GGA-PBEsol predicts that tetragonal Ba2HfZrO6 [P4/mmm] (at 4.5 GPa) (remark: without LO-TO splitting) has a highest phonon wavenumber at q = 0 (without LO–TO splitting) of 766 1/cm.

GGA-PBEsol gives bcc Fe [Im-3m] ([001] axis strained by -3.6%, remaining dimensions unchanged) a magnetic moment per atom of 2.1 μB per atom. In experiments on unstrained Fe (Im-3m), the saturation moment per atom is 2.22 μB (magnetization).

rev-vdW-DF2 gives tetragonal NaCa2LaTi4O12 [P-42m] (biaxially strained by +1.6% in the (100) plane) an average electron effective mass of 0.70 m_e.

GGA-PBE predicts that WTiO4 [Cmmm] (-0.5% biaxial strain in the (100) plane) has an electronic DOS in a window of about ±0.2 eV centered on the Fermi energy of 0.611 states/eV per atom, a strain energy of 0.942 meV/atom and an average in-plane stress (tensile positive) of -2.799 GPa.

PET-OMat-S (machine-learned potential) predicts that an atomically thin sheet of AlBr3 has a lowest zone-center optical phonon frequency (negative if imaginary) of 64.17 1/cm.

PET-OMat-S (machine-learned potential) gives trigonal Cd3Zn3S5Se [P3m1] a G_VRH of 22.96 GPa, a modulus of elasticity (Hill average) of 60.72 GPa, a C11 of 86.33 GPa, a C12 of 43.09 GPa, a C13 of 36.54 GPa and a C33 of 108.0 GPa.

r²SCAN gives cubic CsTlCl3 [Fm-3m] (ε_[110] = -1%, uniaxial) an average volume per atom of 35 Å3/atom.

MACE-MPA-0+D3(BJ) (machine-learned potential) gives rhombohedral NaLaTe2 [R-3m] a C44 of 18.89 GPa, a ν_VRH of 0.234, a polycrystalline P-wave velocity of 3.170 km s⁻¹, a polycrystalline transverse sound velocity of 1.868 km s⁻¹ and a Debye temperature from elastic constants of 192.1 K.

SevenNet-0 (machine-learned potential) gives tetragonal Ge2ZrTiO6 [P4/mmm] an average volume per atom of 13 Å3/atom.

PET-OMat-S (machine-learned potential) predicts that rhombohedral NaBiPI [R3m] (remark: without LO-TO splitting) has a highest phonon wavenumber at q = 0 (without LO–TO splitting) of 262 1/cm.

GGA-PBE predicts that In2GaAlN4 [P3m1] has an average electron effective mass of 0.08 m_e.

GGA-PBEsol gives Ca2RuO4 [Cmce] (-0.75% uniaxial strain along [010]) an electronic DOS in a window of about ±0.4 eV centered on the Fermi energy of 0.414 states/eV per atom, a spin polarization near the Fermi level of -7.25 %, a maximum site-projected spin moment of 0.805 Bohr magnetons, a strain energy of 0.278 meV/atom and a uniaxial stress σ (positive in tension) of -0.863 GPa. In experiments on unstrained Ca2RuO4 (S-Pbca (insulating)), the ordered moment is 1.3 μB (for Ru, neutron powder diffraction).

GFN1-xTB (tight binding) gives rhombohedral WCo2Ni2Si7 [R3m] (biaxially strained by -1% in the (0001) plane) (remark: doubtful: it relaxed to a cell whose proportions differ from the given one's by over 8%) an average volume per atom of 15 Å3/atom.

AM05 gives LuYO3 [P3m1] a calculated smallest valence-to-conduction band gap at the same k-point of 4.473 eV.

DFT-LDA gives tetragonal TiO2 [P42/nmc] (lattice fixed to that of HfO2) a calculated energy band gap of 1.7 eV. As measured, unstrained TiO2 (phase not stated) has a band gap of 3.04 eV.

GGA-PBE predicts that rhombohedral AgCrS2 [R3m] (spin polarization neglected) has a calculated energy band gap of 0.0 eV.